First-principles data

[LAK] FeNi (Pm3̄m), keeping the NiZn lattice: net magnetic moment μ = 1.95 μ_B/atom [expt.: unstrained FeNi (alloy, Fm-3m): saturation moment per atom 1.64 μB (magnetic induction)]
[DFT-r2SCAN] CuNiCo₂ (Imm2), +2.4% shear deformation between [100] and [010]: net magnetic moment μ = 1.06 μ_B/atom
[PBE+U] V₄Cu₃BaO₁₂ (R3̄): net magnetic moment μ = 0.05 μ_B/atom
[DFT-PBEsol] α-manganese(II) telluride, magnetic moments reversed on every other (101̄0) plane: net magnetic moment μ = 0.00 μ_B/atom